With DFT-PBE, we obtain for HfZrGeTiO₈ (I-4) a mean electron effective mass of 2.36 electron masses.
Calculations on FeNbSe4 (P-6m2) with DFT (LDA) yield a density of states within about 0.2 eV of the Fermi level of 0.720 states/eV per atom, a spin polarisation near the Fermi level of -14.98 % and a largest spin moment on one atom of 1.524 μB.
With DFT-PBEsol, we obtain for Fe₁₃Si₃ (Pm-3m) a density of states within about 0.4 eV of the Fermi level of 0.879 states/eV per atom, a spin polarisation near the Fermi level of 12.38 % and a largest spin moment on one atom of 2.403 μB.
With DFT-PBEsol, we obtain for In₅GaSb₆ (Pm) (+2.4% [010] uniaxial strain) (remark: doubtful) an energy relative to the unstrained cell of 3.219 meV/atom.
With PBE+D3(BJ), we obtain for Ga2B3N4P (R3m) a volume of 9.1 Å³ per atom.
Calculations on ordered PbS₀.₂₅Se₀.₇₅ (I4/mmm) with PW91 (remark: doubtful: the gap is so narrow that the bands may be inverted) yield a mean electron effective mass of 0.13 electron masses.
With DFT-r2SCAN, we obtain for FeIr (R-3m) (+3% (0001) biaxial strain) (remark: doubtful: the average over energy may be far from the value at the Fermi level itself, and can even change the other way) a density of states within about 0.4 eV of the Fermi level of 0.775 states/eV per atom.
With SevenNet-0 (machine-learned potential), we obtain for CeOTe (F-43m) a volume of 25.1 Å³ per atom.
With optB88-vdW, we obtain for Cd4SeTe3 (R3m) (+3% biaxial strain in the (10-10) plane, other dimensions held) an energy relative to the unstrained cell of 15.50 meV/atom and a mean in-plane stress, positive in tension of 2.199 GPa.
With DFT-PBEsol, we obtain for BiRuAl₂O₆ (R3) (constrained to the BiRuFe₂O₆ lattice) a net magnetic moment of 0.10 μB per atom.
With DFT-PBE, we obtain for CoSnH₃ (Cmcm) (+3% axial strain along [001] at fixed cross-section) a density of states within about 0.2 eV of the Fermi level of 0.413 states/eV per atom.
With RPBE, we obtain for body-centered cubic V a volume of 13.9 Å³ per atom. Experimentally, V (Im-3m) has a volume of 13.83 Å³/atom (298 K, diffraction).
Calculations on CaSi2 (I4/mmm) with PET-MAD-S 1.6 (machine-learned potential) yield a volume of 20.0 Å³ per atom. In experiments on CaSi2 (P-3m1), the volume is 22.25 Å³/atom (diffraction).
Calculations on Ge5Si (Imm2) with DFT-r2SCAN (remark: without LO-TO splitting) yield a highest zone-center phonon frequency of 396 cm⁻¹.
With RPBE, we obtain for NaPb (R-3m) (remark: doubtful) an energy relative to the P4/mmm structure of 46.14 meV/atom.
With DFT-PBE, we obtain for InGa2AlS6 (R3) a density of 4.055 g/cm³, a mean distance to the nearest neighbour of 2.429 Å, a lattice constant a of 6.295 Å, a lattice constant c of 16.95 Å and a mean distance from the S site to its 4 nearest neighbours of 2.521 Å.
Calculations on WMo₅N₆ (C2/m) with PET-OMAD-S (machine-learned potential) (remark: without LO-TO splitting) yield a highest zone-center phonon frequency of 628 cm⁻¹.
Calculations on GaAlO₃ (R3) (+1.5% (0001) biaxial strain) with DFT-PBE yield a strain normal to the (0001) plane of -0.705 %.
With GFN1-xTB (tight binding), we obtain for CoNi3Si8 (Pm-3m) a volume of 14.5 Å³ per atom.
With DFT-r2SCAN, we obtain for PtCu₄ (R-3m) (under biaxial strain of +1.5% in the (0001) plane, other dimensions fixed) a mean distance to the nearest neighbour of 2.556 Å, a shortest distance from Cu to its first shell of neighbours of 2.526 Å and a longest distance from Cu to its first shell of neighbours of 2.687 Å.
With PET-MAD-S 1.6 (machine-learned potential), we obtain for HfTi₄NbC₆ (P3m1) a bulk modulus of 246 GPa.
With SevenNet-l3i5 (machine-learned potential), we obtain for Sc₄In₃N₇ (C2/m) (-1% [010] uniaxial strain) an energy relative to the unstrained cell of 0.991 meV/atom and a uniaxial stress, positive in tension of -2.635 GPa.
With MACE-MPA-0 (machine-learned potential), we obtain for ordered Mg₀.₇₅Zn₀.₂₅Se (P4/mmm) an elastic constant C44 of 41.04 GPa, a Poisson's ratio (Hill average) of 0.236, a longitudinal speed of sound in a polycrystal of 5.045 km/s, a transverse speed of sound in a polycrystal of 2.965 km/s and an elastic Debye temperature of 357.8 K.
Calculations on half-Heusler TiCoSb (6 GPa) with DFT-r2SCAN yield a volume of 16.1 Å³ per atom.